PBE+D3(BJ) predicts that 4H-tin diselenide (P63mc, No. 186) has a volume of 25.5 Å^3/atom. As measured, SnSe2 (P-3m1) has a volume of 25.64 Å³/atom (diffraction).

PET-OMat-S (machine-learned potential) predicts that ordered Hf0.5Zr0.5 (P-6m2, No. 187) (-1.5% biaxial strain in the (0001) plane) has a strain energy of 5.963 meV per atom and an average in-plane stress (tensile positive) of -2.802 GPa.

GGA-PBE predicts that MoNbW2 (C2/m, No. 12) (C2/m order with 67% unlike pairs) has a volume of 16.5 Å^3/atom.

r²SCAN gives Ru3Ta (Pm-3m, No. 221) a single-crystal elastic constant C44 of 181.0 GPa, a νH of 0.300, a longitudinal wave speed cL in a polycrystal of 5.860 km s⁻¹, a S-wave velocity of the polycrystalline material of 3.133 km s⁻¹ and a Debye temperature from elastic wave velocities of 426.2 K.

GGA-PBE predicts that HfW2MoN4 (P-3m1) (+2.4% biaxial strain in the (11-20) plane) has a mean density of states in a window of roughly ±0.2 eV centred on EF of 0.380 states/eV per atom.

GFN1-xTB (tight binding) predicts that Ti (P6/mmm) has a volume of 18.2 Å^3/atom. When Ti (P63/mmc) is measured, the volume is 17.66 Å³/atom (diffraction).

LDA gives CdMgO3Zn (P3m1, No. 156) (-2% biaxial strain in the (11-20) plane) (remark: doubtful) a directional harmonic mean hole mass ⟨1/mh*⟩⁻¹ of 1.143 mₑ.

GGA-PBE predicts that AsGaInN (R3m, No. 160) (+3% shear strain between [0001] and [1-100]) has a strain energy of 1.654 meV per atom and a stress in shear of 0.903 GPa.

GGA-PBE gives BiNbO6Pb2 (P4/mmm, No. 123) a mean density of states in a window of roughly ±0.2 eV centred on EF of 0.186 states/eV per atom.

GGA-PBEsol gives Ba2HfNbO6 (P4/mmm, No. 123) (+2.25% shear strain between [001] and [110]) a ⟨dNN⟩ of 2.215 angstrom, a shortest Nb nearest-neighbour distance of 2.033 angstrom and a longest Nb–neighbour distance in the first coordination sphere of 2.058 angstrom.

r²SCAN predicts that 4H-silicon carbide (P63mc, No. 186) (+3% biaxial strain in the (0001) plane) has a volume of 11.0 Å^3/atom. In the lab, unstrained SiC (R3m) shows a volume of 10.33 Å³/atom (diffraction).

GFN1-xTB (tight binding) gives GeSi3C3Sn (P3m1) (+2.4% biaxial strain in the (11-20) plane) a volume of 14.5 Å^3/atom.

GGA-PBE gives Ba2S6TiV (P-3m1, No. 164) (remark: doubtful) a mean density of states in a window of roughly ±0.2 eV centred on EF of 0.342 states/eV per atom.

GGA-PBEsol predicts that 2H-BaMnO3 (P63/mmc) (-1.5% biaxial strain in the (0001) plane) has a maximum site-projected spin moment of 2.664 μB, a strain energy of 4.686 meV per atom and an average in-plane stress (tensile positive) of -3.573 GPa. In experiments on unstrained BaMnO3 (P63/mmc), the ordered moment is 1.31 μB (for Mn, 1.7 K, neutron powder diffraction).

GGA-PBEsol gives Al4As5Ga2P (P3m1, No. 156) a calculated bandgap of 0.99 eV.

GGA-PBEsol predicts that δ-WN (P-6m2) (+3.6% uniaxial strain along [1-100], other dimensions held) has a wavenumber of the lowest-lying optical phonon at the Brillouin zone centre (negative if imaginary) of 426.2 cm^-1.